Compound & Symmetry & System & experiment & Theory & Remark & Volume [Å³/atom] \\
\hline
Zn3S2Se & P3m1 & -1% biaxial strain in the (0001) plane & - & PET-OMat-S (machine-learned potential) & - & 21 \\
MgLiN & P4_2/mmc & - & - & SevenNet-l3i5+D3(BJ) (machine-learned potential) & - & 10 \\
Nb3TaN4 & R-3m & - & - & GGA-PBEsol & - & 11 \\
CrTa2N3 & P-62m & - & - & GGA-PBEsol & - & 11 \\
cubic SrRuO3 & Pm-3m & - & SrRuO3 (Pnma): volume = 12.08 Å³/atom (diffraction) & AM05 & - & 12 \\
Ag2MgSiS4 & I-4 & - & - & GGA-PBEsol & - & 21 \\
hcp Cu & P6_3/mmc & - & Cu (Fm-3m): volume = 11.81 Å³/atom (diffraction) & MACE-MPA-0 (machine-learned potential) & - & 12 \\
Zn6MgO7 & R3m & +2% biaxial strain in the (0001) plane & - & rigid-ion Morse (force field) & - & 12 \\
1T-SnSSe & - & - & - & PBE+D3(BJ) & - & 24 \\
RbPb2I5 & I4/mcm & +0.75% biaxial strain in the (110) plane & - & PBE+D3(BJ) & - & 39 \\
VTaO5 & Pmn2_1 & -0.8% biaxial strain in the (010) plane & unstrained VTaO5 (Pnma): volume = 16.19 Å³/atom (diffraction) & GGA-PBE & - & 13 \\
CuAl & P4/nmm & - & CuAl (C2/m): volume = 14.03 Å³/atom (diffraction) & EAM (force field) & doubtful: it relaxed to a cell whose proportions differ from the given one's by over 8% & 14 \\
rutile TiO2 & P42/mnm & -1% uniaxial strain along [001] & unstrained TiO2 (P42/mnm): volume = 10.40 Å³/atom (diffraction) & GGA-PBEsol & - & 10 \\
Sn2CuAu & Imm2 & - & - & PET-MAD-S 1.6 (machine-learned potential) & - & 21 \\
L12 Co3Ta & - & -1.5% biaxial strain in the (110) plane & unstrained Co3Ta (Pm-3m): volume = 12.36 Å³/atom (diffraction) & GGA-PBEsol & - & 11 \\
IrCoGeSi & Pmn2_1 & - & - & GGA-PBE & - & 14 \\